First-principles data

Q: What does Boltzmann equation in r2SCAN+rVV10 give for monoclinic Hg2Zn2Te3S in C2?
A: The share of the lattice thermal conductivity that is tunnelling between modes at 300 K by the Boltzmann equation in r2SCAN is 12.65 %, the ratio of the best direction's lattice thermal conductivity to the worst's at 300 K by the Boltzmann equation in r2SCAN is 1.33, the lattice thermal conductivity in its worst direction at 300 K by the Boltzmann equation in r2SCAN is 0.60 W/(m K), the mean width of the phonons, as a share of their frequency, at 300 K by the Boltzmann equation in r2SCAN is 4.85 % and the mean lattice thermal conductivity at 300 K by the Boltzmann equation in r2SCAN is 0.68 W/(m K).

Q: What does Boltzmann equation in r2SCAN give for cubic Y3ScO6 in Ia-3?
A: The share of the lattice thermal conductivity that is tunnelling between modes at 300 K by the Boltzmann equation in r2SCAN is 8.39 %, the ratio of the best direction's lattice thermal conductivity to the worst's at 300 K by the Boltzmann equation in r2SCAN is 1.00, the lattice thermal conductivity in its worst direction at 300 K by the Boltzmann equation in r2SCAN is 8.89 W/(m K), the mean width of the phonons, as a share of their frequency, in r2SCAN at 300 K is 1.7 % and the mean lattice thermal conductivity at 300 K by the Boltzmann equation in r2SCAN is 8.89 W/(m K).

Task: estimate the Boltzmann equation in r2SCAN+rVV10 result for monoclinic GeTeS in P21/c.
Answer: share of the lattice thermal conductivity that is tunnelling between modes at 300 K by the Boltzmann equation in r2SCAN 2.66 %, ratio of the best direction's lattice thermal conductivity to the worst's at 300 K by the Boltzmann equation in r2SCAN 2.54, lattice thermal conductivity in its worst direction at 300 K by the Boltzmann equation in r2SCAN 1.24 W/(m K), mean width of the phonons, as a share of their frequency, at 300 K by the Boltzmann equation in r2SCAN 1.10 % and mean lattice thermal conductivity in r2SCAN with dispersion forces at 300 K 2.12 W/(m K)

Task: estimate the Boltzmann equation in r2SCAN result for orthorhombic Os2Sn3 in Pbcn.
Answer: share of the lattice thermal conductivity that is tunnelling between modes at 300 K by the Boltzmann equation in r2SCAN 17.57 %, ratio of the best direction's lattice thermal conductivity to the worst's at 300 K by the Boltzmann equation in r2SCAN 1.21, lattice thermal conductivity in its worst direction at 300 K by the Boltzmann equation in r2SCAN 1.86 W/(m K), mean width of the phonons, as a share of their frequency, at 300 K by the Boltzmann equation in r2SCAN 1.38 % and mean lattice thermal conductivity in r2SCAN at 300 K 2.05 W/(m K)

Q: What does Boltzmann equation in r2SCAN give for chalcopyrite MgSnP2?
A: The share of the lattice thermal conductivity that is tunnelling between modes at 300 K by the Boltzmann equation in r2SCAN is 0.66 %, the ratio of the best direction's lattice thermal conductivity to the worst's at 300 K by the Boltzmann equation in r2SCAN is 1.16, the lattice thermal conductivity in its worst direction at 300 K by the Boltzmann equation in r2SCAN is 18.48 W/(m K), the mean width of the phonons, as a share of their frequency, at 300 K by the Boltzmann equation in r2SCAN is 0.72 % and the mean lattice thermal conductivity at 300 K by the Boltzmann equation in r2SCAN is 19.50 W/(m K).

Q: What does Boltzmann equation in r2SCAN give for tetragonal HfSiO4 (hafnium(IV) silicate) in I41/amd?
A: The share of the lattice thermal conductivity that is tunnelling between modes at 300 K by the Boltzmann equation in r2SCAN is 1.60 %, the ratio of the best direction's lattice thermal conductivity to the worst's at 300 K by the Boltzmann equation in r2SCAN is 1.15, the lattice thermal conductivity in its worst direction at 300 K by the Boltzmann equation in r2SCAN is 19.37 W/(m K), the mean width of the phonons, as a share of their frequency, at 300 K by the Boltzmann equation in r2SCAN is 1.00 %, the mean lattice thermal conductivity at 300 K by the Boltzmann equation in r2SCAN is 20.32 W/(m K) and the mean lattice thermal conductivity in r2SCAN at 300 K in grains of 20 nm is 5.98 W/(m K).
When it is measured, the thermal conductivity is 13.3 W/(m K) (polycrystal, 97.6% dense, 303 K, laser flash and hot disk).

Task: estimate the Boltzmann equation in r2SCAN+rVV10 result for SrMg2P2 in P-3m1.
Answer: share of the lattice thermal conductivity that is tunnelling between modes at 300 K by the Boltzmann equation in r2SCAN 0.96 %, ratio of the lattice thermal conductivity in r2SCAN with dispersion forces at 300 K in the best direction to that in the worst 1.24, lattice thermal conductivity in r2SCAN with dispersion forces at 300 K in the worst direction 6.77 W/(m K), mean width of the phonons, as a share of their frequency, in r2SCAN with dispersion forces at 300 K 1.1 % and mean lattice thermal conductivity at 300 K by the Boltzmann equation in r2SCAN 7.86 W/(m K)

Task: estimate the Boltzmann equation in r2SCAN result for monoclinic YMoN3 in C2/c.
Answer: share of the lattice thermal conductivity that is tunnelling between modes at 300 K by the Boltzmann equation in r2SCAN 6.30 %, ratio of the lattice thermal conductivity in r2SCAN at 300 K in the best direction to that in the worst 2.05, lattice thermal conductivity in r2SCAN at 300 K in the worst direction 4.20 W/(m K), mean width of the phonons, as a share of their frequency, in r2SCAN at 300 K 1.9 % and mean lattice thermal conductivity at 300 K by the Boltzmann equation in r2SCAN 6.00 W/(m K)

Task: estimate the Boltzmann equation in r2SCAN result for ZnSb2O6 in P42/mnm.
Answer: share of the lattice thermal conductivity that is tunnelling between modes at 300 K by the Boltzmann equation in r2SCAN 1.88 %, ratio of the best direction's lattice thermal conductivity to the worst's at 300 K by the Boltzmann equation in r2SCAN 1.05, lattice thermal conductivity in its worst direction at 300 K by the Boltzmann equation in r2SCAN 18.97 W/(m K), mean width of the phonons, as a share of their frequency, at 300 K by the Boltzmann equation in r2SCAN 1.05 %, mean lattice thermal conductivity at 300 K by the Boltzmann equation in r2SCAN 19.25 W/(m K) and mean lattice thermal conductivity in r2SCAN at 300 K in grains of 50 nm 8.6 W/(m K)

Q: What does Boltzmann equation in r2SCAN give for orthorhombic Gd7Pt2Te2 in Imm2?
A: The share of the lattice thermal conductivity that is tunnelling between modes at 300 K by the Boltzmann equation in r2SCAN is 18.10 % and the mean width of the phonons, as a share of their frequency, at 300 K by the Boltzmann equation in r2SCAN is 2.99 %.

Task: estimate the Boltzmann equation in r2SCAN result for TbMoO4F in P21/c.
Answer: share of the lattice thermal conductivity that is tunnelling between modes at 300 K by the Boltzmann equation in r2SCAN 14.24 %, ratio of the best direction's lattice thermal conductivity to the worst's at 300 K by the Boltzmann equation in r2SCAN 1.37, lattice thermal conductivity in its worst direction at 300 K by the Boltzmann equation in r2SCAN 2.10 W/(m K), mean width of the phonons, as a share of their frequency, at 300 K by the Boltzmann equation in r2SCAN 2.99 % and mean lattice thermal conductivity in r2SCAN at 300 K 2.48 W/(m K)

Q: What does Boltzmann equation in r2SCAN+rVV10 give for orthorhombic NaCuTiS3 in Pnma?
A: The share of the lattice thermal conductivity that is tunnelling between modes at 300 K by the Boltzmann equation in r2SCAN is 17.00 % and the mean width of the phonons, as a share of their frequency, in r2SCAN with dispersion forces at 300 K is 5.6 %.